Simulation summary

AgCuLa2Cd2P4 (Cm, monoclinic) by HSE12 -> volume 22.0 Å³/atom
RuHfI6 (P-31m, trigonal) by vdW-DF -> volume 40.7 Å³/atom
Ga5InSb5As (P3m1, trigonal) by PET-OMat-S+D3(BJ) (machine-learned potential) -> volume 28.8 Å³/atom
Hg4SSe2Te (R3m, rhombohedral) by Stillinger-Weber (force field) -> volume 28.6 Å³/atom
AgK2Sb (Cmcm, orthorhombic), -2.25% uniaxial strain along [100] by WC -> volume 32.5 Å³/atom; vs expt.: unstrained AgK2Sb (C2221): volume = 33.97 Å³/atom (diffraction)
InAgHf (P63/mmc, hexagonal) by r2SCAN -> volume 20.0 Å³/atom
CdHgSeTe (P-6m2) by rVV10 -> volume 34.5 Å³/atom
Al4IrCoTi4 (P-1, triclinic) by HSE06 (remark: doubtful: the cells may be in different spin or electronic states, so their differences needn't come from the stated change) -> volume 15.1 Å³/atom